Computed values

| compound | space group | case | theory | remark | result | expt. |
|---|---|---|---|---|---|---|
| tetragonal CaMo2O4 | I4_1/amd, tetragonal | +3.6% [100] uniaxial strain | SOGGA11 | - | largest local spin magnetic moment μ_spin 1.266 μB; strain energy 12.68 meV per atom; tension-positive uniaxial stress 10.20 GPa | - |
| monoclinic Zn3AsBr3 | Pm, monoclinic | - | DFT (r2SCAN) | - | average electronic part of the relative permittivity 4.696; zero-frequency electronic refractive index (directional average) 2.167 | - |
| MgCdHg2S4 | Cm | - | hybrid DFT (HSE06) | - | E_f -0.71 eV per atom | - |
| trigonal Sc3InGa2N6 | P3m1, trigonal | - | DFT (r2SCAN) | - | average volume per atom 10.9 Å³/atom | - |
| orthorhombic Ba2Pt2SnSbGe4 | Amm2, orthorhombic | - | optB86b-vdW | - | DOS within ~0.2 eV of E_F 0.361 states/eV per atom | - |
| rhombohedral MgZn4S4Se | R3m, rhombohedral | ε_biax = +3% in the (0001) plane | hybrid DFT (HSE06) | - | calculated bandgap energy 2.72 eV | - |
| cadmoselite (cadmium(II) selenide) | - | uniaxial strain ∥ [1-100]: +2%, transverse dimensions constant | DFT (r2SCAN) | - | mean nearest-neighbor separation 2.674 Å; minimum first-shell coordination distance d_min of Cd 2.674 Å; longest Cd–X distance (X = first-shell neighbor) 2.680 Å | - |
| orthorhombic Ta2TiMo9 | Immm, orthorhombic | - | DFT (LDA) | doubtful: it includes the strain energy of another functional's geometry | enthalpy of mixing ΔH_mix from the Immm end members TiMo3 and TaMo3 -3.996 meV per atom | - |
| trigonal VTaP2 | P-3m1, trigonal | - | WC | - | DOS within ~0.2 eV of E_F 0.546 states/eV per atom; average band velocity magnitude at E_F 2.735 10⁵ m/s | - |
| alpha-silver gallate | R-3m, rhombohedral | at a pressure of 5 GPa | GLLB-SC | - | calculated E_g^dir 2.916 eV | AgGaO2 (β, Pna21) at ambient pressure: band gap = 2.1 eV |
| monoclinic Cu2CaSnSe3S | Cm, monoclinic | - | HSE03 | - | calculated E_g^dir 1.407 eV | - |
| delafossite AgAlO2 | R-3m | at 3 GPa | hybrid DFT (HSE06) | - | calculated bandgap energy 2.88 eV | AgAlO2 (3-layer polytype, R-3m) at ambient pressure: band gap = 3.2 eV (powder, diffuse reflectance) |
| orthorhombic InGaAlSb3 | Pmm2, orthorhombic | - | DFT (r2SCAN) | without LO-TO splitting | highest optical phonon frequency at Γ 319 cm⁻¹ | - |
| orthorhombic Ba2Zn4AlGaCd2 | Amm2, orthorhombic | - | BEEF-vdW | - | calculated bandgap energy 0.00 eV | - |
| monoclinic CdZn2HgSeTe3 | Cm, monoclinic | - | DFT (LDA) | doubtful: the gap is so narrow that the bands may be crossed or inverted | calculated bandgap energy 0.06 eV | - |
| monoclinic Sr2Ta2O7 (strontium pyrotantalate) | C2/m, monoclinic | - | HSE03+SOC | - | calculated E_g^dir 6.057 eV | Sr2Ta2O7 (Cmcm): band gap = 4.6 eV |